DFT results

According to PET-OMat-S+D3(BJ) (machine-learned potential), Fe₂Si₃ (P4̄c2) (remark: without LO-TO splitting) has a top optical phonon of 528 cm-1.
At the PBE level, La₂LuO₆Y (P3m1) (remark: without LO-TO splitting) shows a top optical phonon of 550 cm-1.
At the PBEsol level, AlInPSb (R3m) (remark: without LO-TO splitting) shows a top optical phonon of 410 cm-1.
At the PBE level, C₂HfSi (P4̄m2) (remark: without LO-TO splitting) shows a top optical phonon of 735 cm-1.
At the PET-OMat-S (machine-learned potential) level, Cr2Nb4C3 (P-3m1) (remark: without LO-TO splitting) shows a top optical phonon of 638 cm-1.
According to PBE+D3(BJ), ZrPCl (P3m1) (+1.6% biaxial strain in the (0001) plane, other dimensions held) (remark: without LO-TO splitting) has a top optical phonon of 345 cm-1.
At the PBE level, CdHgSSe (P3m1) (+1.5% uniaxial strain along [11-20]) (remark: without LO-TO splitting) shows a top optical phonon of 231 cm-1.
At the SevenNet-l3i5 (machine-learned potential) level, GeO₈Si₂Sr₂ (P4bm) (remark: without LO-TO splitting) shows a top optical phonon of 1030 cm-1.
According to PW91, cubic BaF₂ (Fm3̄m) (-1% equibiaxial strain in (110)) (remark: without LO-TO splitting) has a top optical phonon of 245 cm-1. As measured, unstrained BaF2 (fluorite, Fm-3m) has a highest zone-centre phonon of 240.9 cm⁻¹ (single crystal, 300 K, Raman spectroscopy).
According to PBEsol, Al₂CS (R3m) (ε_[11̄00] = -0.5%, uniaxial) (remark: without LO-TO splitting) has a top optical phonon of 731 cm-1.
At the PBE level, Zn2HgSTe2 (P3m1) (remark: without LO-TO splitting) shows a top optical phonon of 250 cm-1.
At the PET-OMAD-S (machine-learned potential) level, AuGaLi₂ (F4̄3m) (at 10 gigapascals) (remark: without LO-TO splitting) shows a top optical phonon of 460 cm-1.
At the PET-OMat-S (machine-learned potential) level, Ge₂SSc₂Te₄ (Cm) (remark: without LO-TO splitting) shows a top optical phonon of 231 cm-1.
According to rVV10, Ge₂SeTe (Pmc2₁) (under biaxial strain of +2.4% in the (001) plane, other dimensions fixed) (remark: without LO-TO splitting) has a top optical phonon of 198 cm-1.
According to LDA, cubic BaZrO3 (Pm-3m) (remark: without LO-TO splitting) has a top optical phonon of 524 cm-1. Measurements on it find a highest zone-centre phonon of 520 cm⁻¹ (cubic perovskite, ceramic, IR spectroscopy).
According to SevenNet-l3i5 (machine-learned potential), HgS₅Sn₄ (I4/mmm) (remark: without LO-TO splitting) has a top optical phonon of 236 cm-1.
According to PET-OMAD-S (machine-learned potential), Cu6Al5 (C2/c) (remark: without LO-TO splitting) has a top optical phonon of 351 cm-1.
At the PBE level, Li₂O₂Pd (Immm) (remark: without LO-TO splitting) shows a top optical phonon of 594 cm-1.
At the PBEsol level, Ag₂CO₃ (C2/m) (fixed Na₂CO₃ cell) (remark: without LO-TO splitting) shows a top optical phonon of 1398 cm-1.
According to MACE-MPA-0+D3(BJ) (machine-learned potential), HfSeTe (P2/m) (ε_[100] = +1.2%, uniaxial) (remark: without LO-TO splitting) has a top optical phonon of 191 cm-1.
According to MACE-MPA-0 (machine-learned potential), Pb2SnZrO6 (P4/mmm) (remark: without LO-TO splitting) has a top optical phonon of 710 cm-1.
According to PET-OMat-S (machine-learned potential), InGaN2 (P3m1) (+2% biaxial strain in the (0001) plane) (remark: without LO-TO splitting) has a top optical phonon of 600 cm-1.
According to PBE, CaGaGeH (P3m1) (remark: without LO-TO splitting) has a top optical phonon of 1157 cm-1.
At the PET-OMat-S (machine-learned potential) level, CoAgAl2 (P4/mmm) (remark: without LO-TO splitting) shows a top optical phonon of 351 cm-1.
At the SevenNet-l3i5 (machine-learned potential) level, EuGaO₃ (C2/m) (remark: without LO-TO splitting) shows a top optical phonon of 588 cm-1.
At the MACE-MPA-0 (machine-learned potential) level, AsGa₄P₂Sb (Cm) (remark: without LO-TO splitting) shows a top optical phonon of 334 cm-1.
According to PBEsol, Al₂GaInO₆ (R3) (remark: without LO-TO splitting) has a top optical phonon of 678 cm-1.
According to PET-OMAD-S+D3(BJ) (machine-learned potential), In₄SSeTe₂ (Cm) (remark: without LO-TO splitting) has a top optical phonon of 276 cm-1.
According to rigid-ion Morse (force field), tetragonal O₃SrTi (-1% equibiaxial strain in (001)) (remark: doubtful; without LO-TO splitting) has a top optical phonon of 708 cm-1. When unstrained O3SrTi (cubic perovskite, Pm-3m) is measured, the highest zone-centre phonon is 546 cm⁻¹ (earlier experimental reports).
At the PBE level, AsO₄Sc (I4̄) (remark: without LO-TO splitting) shows a top optical phonon of 926 cm-1.
At the PBEsol level, spinel Al₂CdS₄ (remark: without LO-TO splitting) shows a top optical phonon of 432 cm-1. As measured, Al2CdS4 (I-4) has a highest zone-centre phonon of 447 cm⁻¹ (at room temperature, by Raman scattering, on a single crystal).
According to MACE-MPA-0 (machine-learned potential), CuNi₂Sn (P3m1) (remark: without LO-TO splitting) has a top optical phonon of 215 cm-1.